Simulation summary

crystal	symmetry	case	method	remark	result	lab value
Ca2Co3Cu	R-3m	-	DFT (r2SCAN)	-	electronic DOS in a window of about ±0.2 eV centered on the Fermi energy 0.609 states/eV per atom; spin polarization ratio near the Fermi energy -52.72 %; maximum site-projected spin moment 1.603 μ_B	-
Ru2RhCo	P2/m	on the lattice of Ru2RhPt	DFT (PBEsol)	-	electronic DOS in a window of about ±0.2 eV centered on the Fermi energy 1.401 states/eV per atom; mean magnitude of the group velocity on the Fermi surface 3.824 10⁵ m/s; spin polarization ratio near the Fermi energy 1.02 %; maximum site-projected spin moment 1.035 μ_B; direction-averaged Drude plasma frequency 7.489 eV; ρ × λ (directional average) 4.548 10⁻¹⁶ Ω m²	-
Mg2AlGeP	P21/m	-	LAK	-	electronic DOS in a window of about ±0.2 eV centered on the Fermi energy 0.099 states/eV per atom	-
Al (aluminum)	-	-1.2% axial strain in the [111] direction	LAK	-	electronic DOS in a window of about ±0.2 eV centered on the Fermi energy 0.336 states/eV per atom; mean magnitude of the group velocity on the Fermi surface 15.59 10⁵ m/s; direction-averaged Drude plasma frequency 12.32 eV; free-carrier plasma energy in the ab plane 12.42 eV; Drude plasma energy ħω_p along the c axis 12.12 eV; ρ × λ (directional average) 5.514 10⁻¹⁶ Ω m²	unstrained Al (Fm-3m): plasma energy = 14.76 eV (Drude fit to measurements, epsilon infinity taken as 1), plasma energy = 14.8 eV, plasma energy = 12.5 eV (298 K, intraband Drude strength, optical), product of resistivity and mean free path = 7.6 10⁻¹⁶ Ω m² (single crystal, by Fuchs' model, residual resistivity against thickness)
HfZrSe3Te	P3m1	-1.5% uniaxial strain along [1-100]	r2SCAN+D3(BJ)	-	electronic DOS in a window of about ±0.2 eV centered on the Fermi energy 0.156 states/eV per atom; total energy per atom referenced to zero strain 1.980 meV/atom; uniaxial stress (tension positive) -1.522 GPa	-
Mn3Ga2Al	Cmmm	-	DFT (r2SCAN)	-	electronic DOS in a window of about ±0.2 eV centered on the Fermi energy 0.454 states/eV per atom; spin polarization ratio near the Fermi energy -32.75 %; maximum site-projected spin moment 3.008 μ_B	-
YPd	Cmcm	-2.4% axial strain in the [010] direction	DFT (PBEsol)	-	electronic DOS in a window of about ±0.2 eV centered on the Fermi energy 0.645 states/eV per atom; mean magnitude of the group velocity on the Fermi surface 4.863 10⁵ m/s; total energy per atom referenced to zero strain 3.876 meV/atom; uniaxial stress (tension positive) -2.511 GPa	-
V<sub>2</sub>WMo	Fm-3m	at a pressure of 3 GPa	DFT (LDA)	-	electronic DOS in a window of about ±0.2 eV centered on the Fermi energy 0.642 states/eV per atom; mean magnitude of the group velocity on the Fermi surface 6.872 10⁵ m/s	-
Ta<sub>2</sub>Pd	P4/nmm	sheared by +2.25% between the [001] and [100] axes	DFT (r2SCAN)	-	electronic DOS in a window of about ±0.2 eV centered on the Fermi energy 0.783 states/eV per atom; total energy per atom referenced to zero strain 2.349 meV/atom; τ<sub>shear</sub> 2.015 GPa	-
MnFe<sub>2</sub>Ni	R-3m	-	DFT (PBEsol)	doubtful	electronic DOS in a window of about ±0.2 eV centered on the Fermi energy 1.291 states/eV per atom; mean magnitude of the group velocity on the Fermi surface 2.922 10⁵ m/s; spin polarization ratio near the Fermi energy -8.53 %; maximum site-projected spin moment 1.368 μ_B	-
AuCu	Pmmn	-	hybrid DFT (HSE06)	-	electronic DOS in a window of about ±0.2 eV centered on the Fermi energy 0.208 states/eV per atom; mean magnitude of the group velocity on the Fermi surface 13.40 10⁵ m/s	-
SrPb<sub>2</sub>Bi	P4/mmm	(110) plane strained biaxially by +0.8%	hybrid DFT (HSE06)	doubtful	electronic DOS in a window of about ±0.2 eV centered on the Fermi energy 0.506 states/eV per atom	-
V<sub>2</sub>AgGa	P4/mmm	-	MS-PBEl	-	electronic DOS in a window of about ±0.2 eV centered on the Fermi energy 0.868 states/eV per atom; mean magnitude of the group velocity on the Fermi surface 3.300 10⁵ m/s	-
TaCuZn2	P4mm	-	DFT (PBEsol)	-	electronic DOS in a window of about ±0.2 eV centered on the Fermi energy 0.398 states/eV per atom; mean magnitude of the group velocity on the Fermi surface 6.470 10⁵ m/s; polycrystalline shear modulus in the Voigt-Reuss-Hill approximation 64.85 GPa; isotropic Young's modulus in the Voigt–Reuss–Hill (VRH) scheme 169.4 GPa; C11 229.1 GPa; C12 105.7 GPa	-
La<sub>2</sub>Pd<sub>2</sub>SnAs	P-6m2	with the lattice vectors of La<sub>2</sub>Pd<sub>2</sub>GeAs	DFT (PBEsol)	-	electronic DOS in a window of about ±0.2 eV centered on the Fermi energy 0.483 states/eV per atom; direction-averaged Drude plasma frequency 3.049 eV; free-carrier plasma energy in the ab plane 3.489 eV; Drude plasma energy ħω_p along the c axis 1.885 eV; ρ × λ (directional average) 23.95 10⁻¹⁶ Ω m²; product of resistivity and electron mean free path in the ab plane 22.07 10⁻¹⁶ Ω m²	-
ZrNbV<sub>4</sub>	F-43m	+1% axial strain in the [111] direction	optB88-vdW	-	electronic DOS in a window of about ±0.2 eV centered on the Fermi energy 1.715 states/eV per atom; total energy per atom referenced to zero strain 0.193 meV/atom; uniaxial stress (tension positive) 0.409 GPa	-
Sr<sub>2</sub>Ag<sub>3</sub>	Immm	-	DFT (PBEsol)	-	electronic DOS in a window of about ±0.2 eV centered on the Fermi energy 0.498 states/eV per atom; polycrystalline shear modulus in the Voigt-Reuss-Hill approximation 15.65 GPa; isotropic Young's modulus in the Voigt–Reuss–Hill (VRH) scheme 42.05 GPa; direction-averaged Drude plasma frequency 3.997 eV; ρ × λ (directional average) 19.45 10⁻¹⁶ Ω m²; Hill-averaged Poisson ratio 0.344	-
LaAuZnGa<sub>2</sub>	I-4m2	-	DFT (r2SCAN)	-	electronic DOS in a window of about ±0.2 eV centered on the Fermi energy 0.346 states/eV per atom; direction-averaged Drude plasma frequency 5.511 eV; free-carrier plasma energy in the ab plane 5.245 eV; Drude plasma energy ħω_p along the c axis 6.008 eV; ρ × λ (directional average) 14.12 10⁻¹⁶ Ω m²; product of resistivity and electron mean free path in the ab plane 15.69 10⁻¹⁶ Ω m²	-
TaVW<sub>2</sub>	P2/m	-	SG4	-	electronic DOS in a window of about ±0.2 eV centered on the Fermi energy 0.865 states/eV per atom; mean magnitude of the group velocity on the Fermi surface 4.670 10⁵ m/s	-
AgGaSi<sub>5</sub>	P4/mmm	-	N12	-	electronic DOS in a window of about ±0.2 eV centered on the Fermi energy 0.344 states/eV per atom	-
V<sub>2</sub>MoCu	P4/mmm	-	DFT (PBEsol)	-	electronic DOS in a window of about ±0.2 eV centered on the Fermi energy 1.016 states/eV per atom; mean magnitude of the group velocity on the Fermi surface 2.877 10⁵ m/s; polycrystalline shear modulus in the Voigt-Reuss-Hill approximation 83.15 GPa; isotropic Young's modulus in the Voigt–Reuss–Hill (VRH) scheme 220.8 GPa; C11 315.7 GPa; C12 129.5 GPa	-
MgCuZn2Se4	I-42m	on the lattice of MgAgZn2Se4	MS0	-	electronic DOS in a window of about ±0.2 eV centered on the Fermi energy 0.663 states/eV per atom	-
MnSnTaS<sub>6</sub>	P3m1	-	r2SCAN+rVV10	-	electronic DOS in a window of about ±0.2 eV centered on the Fermi energy 0.280 states/eV per atom; spin polarization ratio near the Fermi energy 24.22 %; maximum site-projected spin moment 3.261 μ_B	-
ZrMoRu	I4mm	with the lattice vectors of ZrTaRu	DFT (r2SCAN)	-	electronic DOS in a window of about ±0.2 eV centered on the Fermi energy 1.270 states/eV per atom; mean magnitude of the group velocity on the Fermi surface 2.652 10⁵ m/s; direction-averaged Drude plasma frequency 4.214 eV; free-carrier plasma energy in the ab plane 4.503 eV; Drude plasma energy ħω_p along the c axis 3.567 eV; ρ × λ (directional average) 10.02 10⁻¹⁶ Ω m²	-